r²SCAN+rVV10 predicts that CrSeBr (I4₁md) has a m_h* along the heaviest direction of 3.94 m₀, an energy separation between the highest and second-highest valence bands at the VBM k-point of 0.02 eV, a minimum energy separation to the next conduction band for states near the CBM of 0.00 eV and a smallest energy separation to the next band among states near the valence band maximum of 0.00 eV. r2SCAN gives montroydite (HgO) (Pnma) a volume of 16.7 A^3/atom. In the lab, it shows a volume of 16.07 Å³/atom (diffraction).